First-principles data

PBE gives an ordered W0.5Mo0.5Ge0.5Si1.5(010) slab [Amm2] (d_slab = 6.9 Å) a work function Φ of 4.3 eV. PBEsol predicts that the (001) surface of NiSeS [P21/c] (11.4 Å film) has a work function Φ of 4.9 eV. PBEsol gives an In2NSb(11-20) slab [R3m] (d_slab = 5.8 Å) a work function Φ of 4.5 eV. When Ga (orthorhombic, Cmce) is measured, the work function is 4.2 eV. MS2 predicts that the (010) surface of Ga [Cmce] (15.5 Å film) has a work function Φ of 4.6 eV. rev-vdW-DF2 predicts that a freestanding sheet of O1-cobalt dioxide (N = 3 layers) has a work function Φ of 7.9 eV. r2SCAN gives a (100) film of CoCuAl (about 7 Å thick) (remark: doubtful) a work function Φ of 4.3 eV. PBE gives a thin (010)-oriented layer of TiPtSi2 (roughly 9 angstroms thick, using the ordered phase's crystallographic axes) a work function Φ of 4.8 eV. PBE gives a VAlO3(0001) slab [R-3] (d_slab = 18.2 Å) a work function Φ of 3.1 eV. PBEsol+D3(BJ) predicts that the (10-10) surface of CdAl [R-3m] (6.0 Å film) has a work function Φ of 4.3 eV. r2SCAN predicts that the (110) surface of GdS [Fm-3m] (5.9 Å film) (remark: not the ground state) has a work function Φ of 3.2 eV. When the (111) surface of Fe (Im-3m) is measured, the work function is 4.81 eV ((111) face). LDA predicts that a bcc iron(111) slab [Im-3m] (d_slab = 9.8 Å) has a work function Φ of 3.9 eV. LDA gives a thin (001)-oriented layer of TiGe2 (titanium digermanide) (ca. 11 Å thick, outermost titanium exchanged for silicon) a work function Φ of 4.8 eV. PBE gives the (110) surface of VNbN2 [Cmc21] (7.9 Å film) a work function Φ of 2.7 eV. PBEsol gives the (010) surface plane of Cu2SnS3 (dicopper tin trisulfide) [Cc] (d_slab = 11.4 Å) a work function Φ of 5.0 eV. LDA predicts that a NiAs-type chromium antimonide(11-20) slab (d_slab = 5.9 Å) has a work function Φ of 4.5 eV. r2SCAN predicts that the (10-11) surface of Ni3S2 [R32] (4.1 Å film) has a work function Φ of 4.7 eV. PBE+D3 gives the (110) surface plane of CuSe (copper(II) selenide) [F-43m] (d_slab = 5.7 Å) a work function Φ of 5.6 eV. PBE gives an ordered WGe0.5Si0.5(11-20) slab [P-6m2] (d_slab = 4.7 Å) a work function Φ of 4.4 eV. PBE gives tin incorporated on the antimony sublattice in a sheet of BiSbTe3 (site fraction 1/4) (remark: doubtful) a work function Φ of 4.9 eV. PBEsol gives a thin (110)-oriented layer of NiAl (nickel monoaluminide) (ca. 14 Å thick, outermost aluminum exchanged for magnesium) a work function Φ of 4.1 eV. r2SCAN+rVV10 gives a FeB-type hafnium monosilicide(100) slab (d_slab = 17.2 Å) a work function Φ of 2.8 eV. PBE gives a MnNbP2(10-10) slab [P-3m1] (d_slab = 8.6 Å) a work function Φ of 4.9 eV. PBEsol predicts that phosphorus incorporated on the selenium sublattice in a sheet of NbSe2 (niobium diselenide) (+0.5% in-plane biaxial strain, 4.17% P doping) has a work function Φ of 5.4 eV. PBE gives the (11-20) surface of AgAl [P-6m2] (8.9 Å film) a work function Φ of 4.1 eV.